Simulation summary

cubic AlBa (space group Pm-3m, #221), keeping the BaMg lattice; DFT-LDA; density of states N(E) averaged over approximately EF ± 0.2 eV: 0.946 states/eV per atom; average vF: 4.323 10⁵ m/s
orthorhombic CGe3PbSi3 (space group Pmm2, #25); r2SCAN meta-GGA; density of states N(E) averaged over approximately EF ± 0.2 eV: 0.009 states/eV per atom
hexagonal yttrium dialuminide (YAl2) (space group P63/mmc, #194); DFT (PBEsol); average volume per atom: 20 Å³ per atom
zinc-blende BeS (space group F-43m), -1.5% biaxial strain in the (111) plane, other dimensions held; optPBE-vdW; calculated VBM–CBM gap: 3.2 eV [observed: unstrained BeS (F-43m): band gap 5.5 eV]
rhombohedral CGe4Si5 (space group R3m, #160), -1% axial strain in the [0001] direction; SevenNet-l3i5 (machine-learned potential); average volume per atom: 19 Å³ per atom
face-centered cubic palladium; DFT (PBEsol); density of states N(E) averaged over approximately EF ± 0.2 eV: 2.200 states/eV per atom; average vF: 2.977 10⁵ m/s; free-carrier plasma energy averaged over all directions: 7.461 eV; ρ × λ (directional average): 4.084 10⁻¹⁶ Ω m² [observed: plasma energy 6.5 eV (crystalline, Drude fit)]
Y2Sc2CSb2 (space group I4/mmm); HSE06 hybrid DFT; calculated VBM–CBM gap: 0.0 eV
NbTa2Ru3 (space group Cmmm); r2SCAN meta-GGA; density of states N(E) averaged over approximately EF ± 0.4 eV: 0.853 states/eV per atom; highest zone-center phonon frequency of the computed cell: 220.4 cm-1
MgZn3Ge4As8 (space group P1); HSE06 hybrid DFT; calculated VBM–CBM gap: 1.1 eV
tetragonal Ga3PtSr (space group I4mm, #107); PET-OMAD-S (machine-learned potential) (remark: without LO-TO splitting); top zone-centre optical mode: 203 cm-1
hexagonal lead monotelluride (PbTe) (space group P63/mmc, #194), +0.8% axial strain in the [11-20] direction; HSE06 hybrid DFT (remark: without LO-TO splitting); top zone-centre optical mode: 107 cm-1 [observed: unstrained PbTe (Fm-3m): highest zone-centre phonon 31.7 cm⁻¹ (a transverse optical mode, at 300 K)]
cubic zinc fluorotitanate (ZnTiF6) (space group Fm-3m, #225); HSE06 hybrid DFT (remark: doubtful); direction-averaged hole mass mh (harmonic mean): 1.122 m₀
tetragonal AlH5Rb2 (space group P4/mmm, #123); DFT (PBEsol); average volume per atom: 17 Å³ per atom
BaMgCu (space group P4/nmm); DFT (PBEsol); density of states N(E) averaged over approximately EF ± 0.2 eV: 0.748 states/eV per atom; Hill shear modulus: 10.88 GPa; isotropic Young's modulus in the Voigt–Reuss–Hill (VRH) scheme: 27.42 GPa; elastic tensor component C11: 41.68 GPa; elastic tensor component C12: 17.39 GPa; elastic tensor component C13: 13.96 GPa
orthorhombic AsNO (space group I212121, #24); r2SCAN meta-GGA; bulk modulus: 45 GPa
rhombohedral Cd3Se7Zn4 (space group R3m, #160); r2SCAN+rVV10; average volume per atom: 25 Å³ per atom